A15 triniobium aluminide; WC; calculated band gap: 0.00 eV; vs observed: band gap 0 eV (a metal, no gap)
monoclinic ScInGa2N4(010) surface in C2/m, No. 12, 4.7 Å thick film; DFT-HSE06; calculated band gap: 0.00 eV
tetragonal Mn2Ge(001) surface in I4/mmm, No. 139, 12.3 Å thick film; DFT-PBEsol; calculated band gap: 0.00 eV
hexagonal Hf5In(10-10) surface in P-62m, No. 189, 9.4 Å thick film; DFT-HSE06; calculated band gap: 0.00 eV
tetragonal LaCoNiP2 in I-4m2, No. 119; DFT-r2SCAN; calculated band gap: 0.00 eV
hexagonal Ba2TlPCl2(11-20) surface in P-6m2, No. 187, 6.7 Å thick film; PBE0@PBE; calculated band gap: 1.50 eV
orthorhombic scandium vanadate in Cmcm, No. 63; DFT-HSE06; calculated band gap: 4.69 eV; vs observed: ScVO4 (I41/amd): optical gap 3.49 eV (77 K, lowest band of the luminescence excitation spectrum)
monoclinic RhNbO4(010) surface in P2/c, No. 13, 5.7 Å thick film; r2SCAN+D3(BJ); calculated band gap: 1.21 eV
Cu2HgSiSSe3 in Cm, (010) surface, 12.0 Å film; MS-PBEl; calculated band gap: 0.73 eV
Cs6GaBAs4 in C2; MS0; calculated band gap: 1.73 eV
orthorhombic SrCa2Zn2 in Cmmm, No. 65; rev-vdW-DF2; calculated band gap: 0.00 eV
monoclinic HgZn4S3Te2(010) surface in Cm, No. 8, 6.1 Å thick film; optPBE-vdW; calculated band gap: 1.65 eV
monoclinic titanium trichloride in C2/c, No. 15; HSE06+D3(BJ) (remark: doubtful: the cells may differ in a second way, such as a distortion that only some of them made, so their differences needn't come from the stated change); calculated band gap: 1.84 eV
rhombohedral La8P3NS3 in R-3m, No. 166; GAM; calculated band gap: 0.00 eV
hexagonal Ni5Al(10-10) surface in P-62m, No. 189, 7.4 Å thick film; PBEsol+DMFT; calculated band gap: 0.00 eV
monoclinic Ba2BiNbO6(010) surface in C2/m, No. 12, 12.0 Å thick film; r2SCAN+rVV10; calculated band gap: 2.79 eV; vs observed: Ba2BiNbO6 (double perovskite, R-3): band gap 2.8 eV (film, 300 K, UV-vis-NIR absorption)
magnesium metagermanate, slab model of the (110) surface, ~8 Å thick, outermost O replaced by Se; DFT-HSE06 (remark: doubtful); calculated band gap: 0.68 eV
Ni3AgAl4 in P4/mmm, (110) surface, 6.1 Å film; DFT-HSE06; calculated band gap: 0.00 eV
monoclinic zirconium tetrafluoride(001) surface in P21/c, No. 14, 11.5 Å thick film; DFT-PBEsol; calculated band gap: 4.90 eV
CaAu3Zn3 in P63/m, (0001) surface, 10.5 Å film; HSE12; calculated band gap: 0.00 eV
monoclinic ordered PtS0.5Se1.5 in Cm, No. 8, 2D form, 2-layer stack; HSE06+D3(BJ); calculated band gap: 1.05 eV
tetragonal ordered Ta0.8Nb0.2Mo(110) surface in P4/mmm, No. 123, 9.0 Å thick film; vdW-DF2; calculated band gap: 0.00 eV
tetragonal Y4NbN5(110) surface in I4, No. 79, 10.6 Å thick film; DFT-r2SCAN; calculated band gap: 0.00 eV
monoclinic Bi2Sb4Se3Te6 in Cm, No. 8, 2D form, 2-layer stack; HSE12s; calculated band gap: 0.78 eV